Calculated properties

| crystal | space group | system | theory | remark | result | experiment |
|---|---|---|---|---|---|---|
| rock-salt scandium nitride | - | - | PBE | - | bulk modulus B 199 GPa | bulk modulus 221 GPa (powder, synchrotron XRD in a diamond anvil cell to 53.9 GPa) |
| InFe2GaO6 | P-3m1 | - | MACE-MPA-0 (machine-learned potential) | - | Hill-averaged shear modulus GH 49.73 GPa; E_VRH 133.8 GPa; elastic modulus C11 214.2 GPa; elastic modulus C12 154.7 GPa; elastic modulus C13 85.04 GPa; elastic modulus C33 224.4 GPa | - |
| Sc2YN3 | I4/mmm | -0.8% biaxial strain in the (001) plane | PET-OMat-S (machine-learned potential) | - | mean atomic volume 12.5 Å3/atom | - |
| In2Ga2AlN5 | R3m | - | PBEsol | - | density 6.054 g cm⁻³; mean nearest-neighbour distance 1.960 Å; a 3.296 Å; lattice parameter c 40.77 Å; average distance from the N site to its 4 nearest neighbors 2.028 Å | - |
| KLiBrI | R3m | at 1.5 GPa | PBE | - | electron effective mass 0.36 m₀ | - |
| ZrTaSiGe | Pmm2 | -0.5% biaxial strain in the (010) plane | PBEsol | - | distance from Zr to its farthest first-shell neighbor 3.177 Å; (010) out-of-plane strain 0.485 % | - |
| ZnCo2S4 | Fd-3m | +3% uniaxial strain along [001], other dimensions held | PBEsol | - | mean nearest-neighbour distance 2.260 Å; shortest S–neighbor distance in the first coordination shell 2.246 Å; distance from S to its farthest first-shell neighbor 2.347 Å | - |
| ordered W0.5Mo0.5Te2 | - | freestanding sheet | r2SCAN | - | electron affinity χ 3.77 eV | - |
| Ag2Hg | P-6m2 | - | PET-OMAD-S (machine-learned potential) | - | formation energy from the elements 0.05 eV per atom | - |
| MnIr6Ni5 | P4/mmm | - | PBE | - | density 16.25 g cm⁻³; mean nearest-neighbour distance 2.597 Å; a 2.666 Å; lattice parameter c 21.59 Å; average distance from the Ir site to its 12 nearest neighbors 2.626 Å | - |
| GaAlP2 | Cm | -1.5% uniaxial strain along [010] | SevenNet-0 (machine-learned potential) | - | strain energy Es 1.180 meV/atom; uniaxial stress (+ tensile, − compressive) -1.211 GPa | - |
| ScSb3Se4Te2 | R3m | - | LDA | - | mean atomic volume 26.8 Å3/atom | - |
| CuZn3Sn2 | Pmm2 | +1.5% biaxial strain in the (100) plane | PBE | - | electronic density of states near the Fermi level (within about 0.2 eV) 0.306 states/eV per atom | - |
| FeNbSe4 | - | freestanding sheet | PET-OMat-S (machine-learned potential) | - | in-plane ⟨Y2D⟩ 56.22 N/m | - |
| Pd3Au2CuSn6 | P-3m1 | - | RPBE | doubtful: it includes the strain energy of another functional's geometry | formation energy from the elements -0.30 eV per atom | - |
| NbSiCSn | R3m | at 3 GPa | WC | - | electronic density of states near the Fermi level (within about 0.2 eV) 0.704 states/eV per atom | - |
| InGa2Al2P5 | Imm2 | -1.2% biaxial strain in the (010) plane | revTPSS | - | calculated band gap 1.29 eV | - |
| NbP | P-6m2 | - | PW91 | - | mean atomic volume 16.2 Å3/atom | - |
| magnesium thioaluminate | Fd-3m | +1% biaxial strain in the (001) plane | PBE | - | strain energy Es 0.959 meV/atom; average in-plane normal stress (+ tensile, − compressive) 0.789 GPa | - |
| B4AlSbAs4 | Cm | +3% shear strain between [010] and [001] | PBE | - | direction-averaged hole mass mh (harmonic mean) 0.243 m₀; strain energy Es 4.639 meV/atom; shearing stress (τ) 2.988 GPa | - |
| ZrSSe | - | freestanding sheet | PBE | - | electron affinity χ 5.29 eV | - |
| ordered Sn0.1Si0.4Ge0.5 | Cm | - | PET-OMAD-S (machine-learned potential) | - | bulk modulus B 70 GPa | - |
| scandium dihydride | Fm-3m | on the lattice of LuH2 | LDA | - | electronic density of states near the Fermi level (within about 0.2 eV) 0.271 states/eV per atom; mean Fermi velocity ⟨vF⟩ 5.063 10⁵ m/s | - |
| NbSnS2 | P63/mmc | at 4.5 GPa | r2SCAN | - | relative volume variation -4.886 % | - |